1. Mg₄I₅Br₃, nanosheet, ε_biax = +1.5% in plane: GGA-PBE ionization potential (IP) 6.63 eV
2. zinc-blende boron phosphide, +3% biaxial strain in (001), no Poisson relaxation: GW (G0W0@PBE) calculated Eg^dir 3.971 eV [experiment: BP (F-43m): smallest direct gap 4.25 eV (film, photo- and electroreflectance)]
3. Ca₂MgZn₃O₆ (R3), ε_biax = -2% in the (0001) plane: PBE+D3(BJ) electron effective mass m* 0.26 m0
4. ReSSe (P-3m1), on the lattice of WSSe: LDA electronic DOS in a window of about ±0.2 eV centered on the Fermi energy 0.671 states/eV per atom
5. Ni2Ge (P63/mmc), at 10 GPa: PET-OMAD-S (machine-learned potential) V/N 10.9 Å3/atom
6. hexagonal sodium antimonide (P6₃/mmc), ε_biax = +1.5% in the (0001) plane: PET-OMAD-S (machine-learned potential) lowest zone-center optical phonon frequency (negative if imaginary) 43.76 cm⁻¹
7. Bi₃SbTe₆ (Pm), ε_biax = +1.5% in the (001) plane: MACE-MPA-0+D3(BJ) (machine-learned potential) strain energy per atom 2.446 meV/atom, average in-plane stress (tensile positive) 0.765 GPa
8. WMoS₂Se₂ (P3m1): GLLB-SC electron effective mass m* 0.53 m0
9. hafnia (Pbca): MACE-MPA-0 (machine-learned potential) compression modulus 176 GPa [experiment: bulk modulus 220 GPa (at room temperature, by x-ray diffraction under pressure)]
10. lanthanum cobalt oxide (Imma): GGA-PBE electronic DOS in a window of about ±0.2 eV centered on the Fermi energy 0.745 states/eV per atom, spin polarisation of the electronic states near the Fermi level -60.43 %, largest on-site spin moment 0.960 μB
11. LiFeH4 (Cmmm): rev-vdW-DF2 electronic DOS in a window of about ±0.2 eV centered on the Fermi energy 0.444 states/eV per atom, spin polarisation of the electronic states near the Fermi level -85.91 %, largest on-site spin moment 1.797 μB
12. MnFe₃Pt₂Pd₂ (Pmmm), uniaxial [100] strain of -2.4%: GGA-PBEsol magnetization M 1.65 μB/atom
13. pyrite-type zinc diselenide: HSE06@PBE calculated VBM–CBM gap 1.63 eV
14. K₂Li₈NbVO₁₀ (P1): r²SCAN (remark: doubtful: it includes the strain energy of another functional's geometry) heat of formation -2.35 eV/atom
15. NiAl2 (P-3m1), +1.5% biaxial strain in the (0001) plane: SevenNet-0 (machine-learned potential) (remark: without LO-TO splitting) maximum zone-center phonon frequency (no LO-TO splitting) 405 cm⁻¹
16. MoSTe, nanosheet, ε_biax = -1.5% in plane: LDA (remark: doubtful) ionization potential (IP) 4.60 eV
17. titanium ditelluride, nanosheet: revPBE electronic DOS in a window of about ±0.2 eV centered on the Fermi energy 0.463 states/eV per atom
18. Co₃Te₄ (Fd3̄m), ε_biax = +3% in the (001) plane: GGA-PBEsol magnetization M 0.00 μB/atom
19. NiTa2O6 (P42/mnm): PBE+U largest on-site spin moment 1.800 μB [experiment: ordered moment 1.93 μB (tri-rutile, for Ni, 2 K, neutron powder diffraction)]
20. MgZn₄SeTe₄ (Imm2), uniaxial [001] strain of -1.2%: GGA-PBE calculated Eg^dir 1.200 eV
21. In₄P₂AsSb (P4̄m2), ε_biax = +1.5% in the (001) plane: PBE+D3(BJ) V/N 29.2 Å3/atom
22. WS2, sheet, -2% biaxial strain in its plane: HSE calculated Eg^dir 2.767 eV
23. TiGeSi₄N₈ (Pm): r²SCAN mh* (harmonic average over directions) 1.083 m0
24. ScAlN₂ (R3̄m): GGA-PBEsol total (electronic + ionic) dielectric constant 31.4